Computed values

zinc-blende GaSb (F-43m) by DFT-PBE -> volume per atom 30.0 Å³ per atom
LaFe2Si2 (lanthanum iron silicide) (I4/mmm) by PET-OMat-S (machine-learned potential) -> volume per atom 16.3 Å³ per atom
ScGaAl2N4 (scandium gallium aluminum nitride) (P3m1) by PET-OMat-S (machine-learned potential) -> volume per atom 11.9 Å³ per atom
Heusler MnNi2Sn (Fm-3m) by DFT-PBE -> volume per atom 13.9 Å³ per atom [observed: volume = 13.85 Å³/atom (diffraction)]
Mg3ZnCd2S3Se3 (Cm), -3% axial strain in the [010] direction by PET-MAD-S 1.6 (machine-learned potential) -> volume per atom 24.4 Å³ per atom
Na2Pd3Se4 (sodium palladium selenide) (Fddd) by DFT-PBEsol -> volume per atom 21.9 Å³ per atom
NaYC2O6 (C2), -1.6% axial strain in the [100] direction by MACE-MPA-0 (machine-learned potential) -> volume per atom 12.4 Å³ per atom
L12 Ni3Al by DFT-PBE -> volume per atom 11.4 Å³ per atom
B2PAs (P-4m2) by PBEsol+D3(BJ) -> volume per atom 12.3 Å³ per atom
diamond-cubic Ge by DFT-PBEsol -> volume per atom 22.8 Å³ per atom [observed: volume = 22.64 Å³/atom (298 K, diffraction)]
Pb4SnSe5 (lead tin selenide) (I4/mmm), biaxially strained by -1.5% in the (001) plane by GFN1-xTB (tight binding) -> volume per atom 24.5 Å³ per atom
Cu2V3BiO8 (copper vanadium bismuth oxide) (P-1) by PBE+U -> volume per atom 12.1 Å³ per atom
GeSb2S4 (I-4m2) by DFT (LDA) -> volume per atom 22.1 Å³ per atom
AlIn2Ga3As6 (aluminum indium gallium arsenide) (Cm) by MACE-MPA-0 (machine-learned potential) -> volume per atom 25.6 Å³ per atom
TiSiC2 (P6_3mc) by AM05 -> volume per atom 11.5 Å³ per atom
In4AlN3P2 (R3m) by DFT-PBE -> volume per atom 18.6 Å³ per atom